Computed values

With DFT-PBEsol, we obtain for orthorhombic H2MnOCl2 (space group Pnma) a formation energy of -1.09 eV per atom. Measurements on it find a formation enthalpy of -789.6 kJ/mol (298 K, quoted from the National Bureau of Standards tables). Calculations on orthorhombic Ca2PtO4 (space group Pbam) with DFT (LDA) (remark: doubtful: it includes the strain energy of another functional's geometry) yield a formation energy of -2.41 eV per atom. Calculations on a freestanding sheet of rhombohedral Lu2PbCl2 (space group R-3m) (thickness 1 layer) with vdW-DF-cx (remark: doubtful: it includes the strain energy of another functional's geometry) yield a formation energy of -1.36 eV per atom. With DFT-HSE06, we obtain for monoclinic NbW2S4Te2 (space group Cm) (remark: doubtful: it includes the strain energy of another functional's geometry) a formation energy of -0.71 eV per atom. With DFT-PBEsol, we obtain for TaTi3V6W2 (space group R3m) a formation energy of -0.01 eV per atom. With PET-MAD-S 1.6 (machine-learned potential), we obtain for cubic Pb3CdS4 (space group Pm-3m) a formation energy of -0.66 eV per atom. Calculations on hexagonal YPtNi (space group P-62m) with PET-OMat-S (machine-learned potential) yield a formation energy of -0.81 eV per atom. With PET-OMAD-S (machine-learned potential), we obtain for cubic BAs a formation energy of -0.02 eV per atom. Calculations on tetragonal ordered Ga2SiSe0.5S0.5 (space group I-4) with DFT-r2SCAN yield a formation energy of -0.32 eV per atom. Calculations on Ta3TiCu6Ga2 (space group Cm) with PET-OMat-S (machine-learned potential) yield a formation energy of 0.02 eV per atom. Calculations on Al2S2Te (space group I41md) with MS0 yield a formation energy of -1.01 eV per atom. Calculations on trigonal Ge5Si (space group P31m) with MS1 yield a formation energy of 0.03 eV per atom. Calculations on orthorhombic Gd3Pd3Cd2Sn (space group Amm2) with DFT-r2SCAN (remark: doubtful: it includes the strain energy of another functional's geometry) yield a formation energy of -0.76 eV per atom. With DFT-r2SCAN, we obtain for hexagonal MoPt3Pd3 (space group P63/m) a formation energy of -0.20 eV per atom. With PBEsol+D3(BJ), we obtain for BeAg2GeS4 (space group I-4) (remark: doubtful: it includes the strain energy of another functional's geometry) a formation energy of -0.49 eV per atom. With PET-OMAD-S+D3(BJ) (machine-learned potential), we obtain for tetragonal Be4CdTe5 (space group I-4m2) a formation energy of -0.26 eV per atom.